At the PBE0@PBE level, a sheet of BiSb5Se3Te6 (+1.5% uniaxial strain along a shortest lattice vector) shows an electron affinity of 4.0 eV.
According to LDA, trigonal NbMo3S7Se [P3m1, trigonal] (pressure: 8 GPa) has a density of states within about 0.4 eV of the Fermi level of 0.194 states/eV per atom.
According to LDA, fluorite-type AuGa2 has a lattice constant a of 6.028 Å, a density of 10.20 g/cm³ and a mean distance to the nearest neighbour of 2.610 Å. Experimentally, it has a = 6.07 Å (fluorite type (C1)).
According to LDA, 2H-SiC [P63mc] (started as wurtzite) has an energy relative to the P63mc structure of 3.29 meV/atom.
At the PBEsol level, tetragonal Li2SrNb2O7 [I4/mmm, tetragonal] (biaxially strained by -1.5% in the (001) plane) shows a lattice constant a of 3.888 Å, a lattice constant c of 18.38 Å, a density of 4.774 g/cm³, a mean distance to the nearest neighbour of 2.019 Å, a shortest distance from Sr to its first shell of neighbours of 2.718 Å and a longest distance from Sr to its first shell of neighbours of 2.749 Å. As measured, unstrained Li2SrNb2O7 (I4/mmm) has a = 3.958, c = 18.011 Å (diffraction).
At the PBEsol level, tetragonal HfSeN2S [I-4m2, tetragonal] shows a density of states within about 0.2 eV of the Fermi level of 0.548 states/eV per atom.
At the RPBE+D3 level, trigonal Cd2In2O5 [P-3m1, trigonal] shows a hole mass (harmonic mean over directions) of 1.688 m_e.
At the PBE level, Hf2Zr2S3Se5 [P3m1] (+3% biaxial strain in the (0001) plane) shows a hole mass (harmonic mean over directions) of 0.529 m_e.
According to PBE, Ga5AlP6 [Cm] (+2.25% shear strain between [001] and [010]) (remark: doubtful: the result may have an error that comes from the set-up or the analysis) has a hole mass (harmonic mean over directions) of 0.235 m_e.
At the HSE06@PBE level, SnSiGe2 [I-42d] shows a theoretical band gap of 0.9 eV.
At the PBE level, Pt3Bi2Se2 [I213] (+2% uniaxial strain along [110]) shows a density of states within about 0.4 eV of the Fermi level of 0.280 states/eV per atom, an energy relative to the unstrained cell of 0.911 meV/atom and a uniaxial stress, positive in tension of 0.609 GPa.
According to LDA, tetragonal FeO [I-4m2, tetragonal] (pressure: 4.5 GPa) (remark: doubtful) has a lattice constant a of 3.056 Å, a lattice constant c of 4.185 Å, a density of 6.106 g/cm³, a mean distance to the nearest neighbour of 1.852 Å, a shortest distance from Fe to its first shell of neighbours of 1.852 Å and a longest distance from Fe to its first shell of neighbours of 1.852 Å. In the lab, FeO (wüstite, Fm-3m) at ambient pressure shows a density of 5.7 g/cm³.
According to CHGNet 0.3.0 (machine-learned potential), artroeite (H2PbAlO2F3) has a volume of 11 Å³/atom. In the lab, it shows a volume of 11.03 Å³/atom (diffraction).
According to PBE+D3(BJ), orthorhombic SrSnS3 [Pnma, orthorhombic] (+4.5% strain along the [100] axis, no transverse cell relaxation) has a mean electron mass of 0.56 m_e.
At the LDA level, trigonal GaYN2 [P3m1, trigonal] shows a theoretical band gap of 1.0 eV.
According to SCAN, orthorhombic BaCaHf2O6 [Amm2, orthorhombic] has a mean electron mass of 0.63 m_e.
According to r2SCAN, Zr10AlIn6Sn [P-31m] has a density of 7.259 g/cm³, a mean distance to the nearest neighbour of 2.907 Å, a lattice constant a of 8.809 Å, a lattice constant c of 5.947 Å and a mean distance from the In site to its 13 nearest neighbours of 3.262 Å.
According to PBE, NaSbS2 [R-3m] has an energy of formation of -0.7 eV/atom.
At the PBE level, In3AlO6 [R3] (-2.4% uniaxial strain along [0001], other dimensions held) shows an energy relative to the unstrained cell of 5.315 meV/atom and a uniaxial stress, positive in tension of -5.716 GPa.
According to PBEsol, tetragonal AgTlSe2 [I-4m2, tetragonal] has a volume of 24 Å³/atom. When AgTlSe2 (P-31m) is measured, the volume is 28.01 Å³/atom (diffraction).
At the PET-OMat-S (machine-learned potential) level, orthorhombic Ge3SiO8 [Cmmm, orthorhombic] (under biaxial strain of +1.5% in the (100) plane, other dimensions fixed) shows an energy relative to the unstrained cell of 7.941 meV/atom and a mean in-plane stress, positive in tension of 8.728 GPa.
According to PBE, rhombohedral Mn2NBr [R-3m, rhombohedral] (remark: not the ground state) has a density of 6.210 g/cm³, a mean distance to the nearest neighbour of 2.253 Å, a lattice constant a of 3.278 Å, a lattice constant c of 17.57 Å and a mean distance from the Br site to its 6 nearest neighbours of 2.844 Å.
According to PET-OMat-S (machine-learned potential), orthorhombic PVO4 [Cmmm, orthorhombic] (biaxially strained by -1.2% in the (001) plane) has an energy relative to the unstrained cell of 3.319 meV/atom and a mean in-plane stress, positive in tension of -5.006 GPa.
At the r2SCAN level, an atomically thin sheet of PbSc2Te4 shows an ionization energy of 5.6 eV.
According to SevenNet-l3i5 (machine-learned potential), tetragonal In2Al5P7 [I-4m2, tetragonal] (remark: without LO-TO splitting) has a top optical phonon of 417 cm-1.
According to PBE, trigonal Sn4Ge2SeTe5 [P3m1, trigonal] has a volume of 31 Å³/atom.
At the PBEsol level, GeO2 [Pa-3] (at 3 GPa) (remark: without LO-TO splitting) shows a top optical phonon of 697 cm-1. In experiments on GeO2 (rutile-type, P42/mnm) at ambient pressure, the highest zone-centre phonon is 873 cm⁻¹ (300 K, micro-Raman spectroscopy).
According to PBE, a sheet of GeSe has an electron affinity of 3.4 eV.
According to r2SCAN+rVV10, rhombohedral Hf2Zr2N3 [R3m, rhombohedral] (biaxially strained by +1.6% in the (0001) plane) has a density of states within about 0.2 eV of the Fermi level of 0.610 states/eV per atom.
According to PBE, tetragonal Rb3CrBr6 [I4/mmm, tetragonal] (remark: doubtful: it includes the strain energy of another functional's geometry) has an energy of formation of -1.4 eV/atom.
According to PBEsol, tetragonal Cu3PTe4 [I-42m, tetragonal] (biaxially strained by -1% in the (100) plane) has a volume of 25 Å³/atom.
According to PET-OMat-S (machine-learned potential), cubic MoRuSi [F-43m, cubic] (in the MoCoSi lattice) has a shear modulus (Hill average) of 77.84 GPa, a Young's modulus (Hill average) of 218.2 GPa, an elastic constant C11 of 446.8 GPa, an elastic constant C12 of 330.2 GPa, an elastic constant C44 of 94.45 GPa and a Poisson's ratio (Hill average) of 0.402.